formula; space group; case; functional; remark; result; experimental value
ZrGa2-type TiAl₂; -; Ag_Al center (site 1 of 3), 1 out of 24; HSE06; -; DOS near E_F (about ±0.4 eV) 0.359 states/eV per atom; -
CaCu2Ga3; P6/mmm; neutral Ga-on-Cu antisite, 36-atom cell; r2SCAN; -; DOS near E_F (about ±0.4 eV) 0.235 states/eV per atom; -
Ag1 Ga1 S1 Te1 (010) surface; Cc; t_film = 4.2 Å; HSE06; -; "mean NN distance 2.428 Å; height difference between the highest and lowest nuclei in the film 3.620 Å; smallest interatomic separation 2.236 Å"; -
Ni6 W7 (101̄1) surface; R3̄m; t_film = 8.1 Å; r2SCAN; -; DOS near E_F (about ±0.2 eV) 0.952 states/eV per atom; -
Fe3 La2 (101̄0) surface; P3̄m1; t_film = 7.0 Å; HISS; -; net magnetic moment μ 1.2 μB per atom; -
Cd1 Cu2 S4 Si1; Pmn2₁; Fe_Cu center, 1 out of 8; PBEsol; -; "theoretical largest E_g near the Fermi energy 0.325 eV; theoretical gap between the highest occupied and lowest unoccupied levels 0.197 eV"; undoped Cd1 Cu2 S4 Si1 (Pmn21): band gap = 2.52 eV (powder, UV/Vis/NIR diffuse reflectance)
Br2 I4 Sn3; P3̄m1; Ag_Sn center (next to 3 Br and 3 I), 1 out of 12; HSE06; doubtful: it includes the strain energy of another functional's geometry; ΔE_sub 1.6 eV; -
Mg2 Pd1 Zn5; I4/mmm; -; r2SCAN+SOC; -; DOS near E_F (about ±0.4 eV) 0.299 states/eV per atom; -
As4 Ga4 In1 N1; R3m; neutral v_As center (site 4 of 4), 40-atom simulation cell; r2SCAN; -; "mean radial displacement of the defect's first coordination shell (positive outward) -0.084 Å; maximum displacement of a host atom from its unrelaxed position 0.133 Å"; -
Ag1 O4 P1 Zn1; I4̄; Sn_P center, 1 out of 5; r2SCAN; -; "unit-cell parameter a 5.186 Å; lattice constant c 7.508 Å; avg. dopant–NN distance (4 neighbors) 1.948 Å; per-atom volume change ΔV/V_0 1.699 %"; -
zinc-blende CdS; F-43m; I substituting for S, 1 in 16; HSE06; -; "theoretical largest E_g near the Fermi energy 1.959 eV; theoretical gap between the highest occupied and lowest unoccupied levels 0.000 eV"; undoped CdS (sphalerite, F-43m): band gap = 2.42 eV (298 K)
γ′-Ni₃Al; -; Nb_Al center, 1 out of 8; HISS; doubtful; net spin magnetization integrated over the cell 5.224 Bohr magnetons; -
Zr2Sn2S3Se5; P3m1; neutral Sn-on-Se antisite (site 5 of 5), 36-atom cell; HSE06; doubtful: the moment doesn't fit the electron count, so bands are partly filled on this k-mesh; "theoretical largest E_g near the Fermi energy 0.261 eV; theoretical gap between the highest occupied and lowest unoccupied levels 0.000 eV; net spin magnetization integrated over the cell 2.5 Bohr magnetons; largest local magnetic moment (spin contribution) 0.692 Bohr magnetons"; -
Ca3 In8 Mg3; C2/m; neutral Oᵢ center, 28-atom cell, μ_i = μ_i(pure element); PBEsol; -; formation energy -4.6 eV; -
W2O3I2Br2; P1; -; r2SCAN+rVV10; -; ΔH_f -1.4 eV/atom; -
Y5RuCu4; P4/mmm; -; PBEsol; -; bulk modulus 85 GPa; -
Sc8C5; C2/m; -; r2SCAN+SOC; -; DOS near E_F (about ±0.4 eV) 0.506 states/eV per atom; -
Ga2 Pt1 Rh3; P2/m; neutral Rh_Ga center, 24-atom simulation cell; r2SCAN; -; DOS near E_F (about ±0.4 eV) 0.809 states/eV per atom; -
Cu2 Ga1 La1 Sn1 (100) surface; P4/nmm; t_film = 6.6 Å; HISS; -; theoretical electronic band gap 0.0 eV; -
Ag8 Sb1 (100) surface; I4/mmm; t_film = 17.4 Å; r2SCAN; -; WF 4.0 eV; -
In1 Pd1 Sr1 (101̄0) surface; P6̄2m; t_film = 19.6 Å; PBEsol; -; WF 2.6 eV; -
As5 P2 Sb1 Zn4; Cm; -; PET-OMAD-S (machine-learned potential); -; "G_H 27.80 GPa; Hill-averaged Young's modulus 72.90 GPa; ω_max(Γ) of the simulation cell 368.6 1/cm; enthalpy of mixing ΔH_mix from the Cmc21 end members Zn₂PSb₃ and Zn₂PAs₃ -1.969 meV/atom; polycrystalline Poisson's ratio ν (Hill average) 0.311; longitudinal sound speed in the polycrystalline material 4.460 km/s"; -
Al2 Fe2 Ir2 Mn1 Ti1; P4̄m2; Ru_Fe center, 1 out of 8; LDA; -; "DOS near E_F (about ±0.4 eV) 0.509 states/eV per atom; spin polarization near E_F 70.69 %; net spin magnetization integrated over the cell 12.04 Bohr magnetons; largest local magnetic moment (spin contribution) 2.628 Bohr magnetons"; -
Fe1 Ru2 Sc3 Si3; Amm2; -; PBEsol; -; "ρ_calc 5.965 g/cm3; mean NN distance 2.498 Å; unit-cell parameter a 3.358 Å; lattice constant b 11.79 Å; lattice constant c 6.708 Å; mean interatomic distance between ruthenium and its 4 nearest neighbouring atoms 2.511 Å"; -